Simulation summary

TiLiAu in #107, keeping the TiPdAu lattice | DFT (PBEsol) | total magnetic moment per atom: 0.22 μB per atom
NbSnS<sub>2</sub>Se<sub>2</sub> in #164 | HSE06 hybrid DFT (remark: doubtful: it includes the strain energy of another functional's geometry) | formation energy from the elements: -0.63 eV per atom
Cd<sub>4</sub>OS<sub>3</sub> in #31, -3% strain applied along the [100] axis | HSE06 hybrid DFT | computed E<sub>gap</sub>: 1.69 eV
SrAu<sub>2</sub>In<sub>2</sub> in #129 | HSE06 hybrid DFT | computed E<sub>gap</sub>: 0.00 eV
ZrNb3Pt8 in Immm | DFT (PBEsol) | computed E<sub>gap</sub>: 0.00 eV
Ca<sub>3</sub>MgS<sub>4</sub> in #65 | HSE06 hybrid DFT | computed E<sub>g</sub>^dir: 3.584 eV | median optical excitation energy: 7.729 eV
BaAs in P63/mmc | MACE-MPA-0 (machine-learned potential) (remark: without LO-TO splitting) | top zone-centre optical mode: 112 cm-1
Ta2Co2AlBi in I-42d | vdW-DF2 | volume per atom: 18.6 Å^3/atom
C<sub>4</sub>H<sub>6</sub>I<sub>2</sub>N<sub>2</sub>Zn in #63, under 4 GPa pressure | vdW-DF3-opt2 | volume per atom: 13.4 Å^3/atom; vs observed: C4H6I2N2Zn (Cmcm) at ambient pressure: volume = 17.37 Å³/atom (220 K, diffraction)
Cu<sub>2</sub>In<sub>3</sub>Sb<sub>2</sub> in #12 | HSE06 hybrid DFT | volume per atom: 22.4 Å^3/atom
Ga4Al4Se7S in P3m1, at 1.5 GPa | HSE06+D3 | a: 3.694 Å | cell length c: 31.70 Å | volumetric mass density: 4.308 g cm⁻³ | mean distance to the closest neighbouring atom: 2.419 Å | minimum first-shell coordination distance d<sub>min</sub> of Se: 2.420 Å | longest Se–neighbour distance in the first coordination sphere: 2.439 Å
C8H6N2S6 in P21/c, at 0.5 GPa | HSE06+D3(BJ) | computed E<sub>gap</sub>: 1.06 eV
Cs<sub>2</sub>RbMnO<sub>4</sub> in #44, all spins aligned parallel | DFT (PBEsol) | volume per atom: 22.2 Å^3/atom
ZrTiGe2O8 in I-4, -1.2% biaxial strain in the (001) plane | DD-r²SCANH | computed E<sub>g</sub>^dir: 5.119 eV
Sr<sub>6</sub>TaS<sub>8</sub> in #225 | DFT-LDA | volume per atom: 26.1 Å^3/atom
LaAuCu<sub>2</sub> in #63 | SevenNet-l3i5 (machine-learned potential) (remark: without LO-TO splitting) | top zone-centre optical mode: 208 cm-1